Computed values

crystal	symmetry	case	method	calculated band gap [eV]	lab value
LaP₇	P2₁/c, monoclinic	-	DFT-HSE06	1.42	-
MgC₂	Pmn2₁, orthorhombic	no spin	r²SCAN+rVV10	2.76	-
MgZn₂Se₃	Imm2, orthorhombic	-	r²SCAN+rVV10	2.29	-
Cs8Au8RuI15Br8	P1	-	DFT-HSE06	0.00	-
wurtzite-stannite Cu₂CdGeS₄	-	-	DD-r²SCANH with spin-orbit coupling	1.67	band gap = 2.05 eV (orthorhombic wurtzite-like, quoted from earlier experiment)
MgCd15Se16	Im-3m	-	B3LYP	0.55	-
YRhSn₂	Cmcm, orthorhombic	-	DFT-r2SCAN	0.00	-
Ga₂Si₂O₇	P2₁/c, monoclinic	-	DD-RSH-CAM with spin-orbit coupling	8.03	-